At the DFT (PBE) level, Nb2W3 (space group Fmmm) shows a softest optical mode frequency at q = 0 (negative if unstable) of 66.30 cm⁻¹.
According to PBE+D3(BJ), a neutral Se-on-Te antisite in Mo2Se3Te (space group P3m1) (under -1.5% of biaxial strain in the (0001) plane, 24-atom cell) has a computed largest Eg near the Fermi energy of 0.678 eV and a computed energy separation between the highest filled and lowest empty states of 0.678 eV. Measurements on Mo2Se3Te (alloy, P63/mmc) find an optical gap of 1.42 eV (1 layer, photoluminescence peak).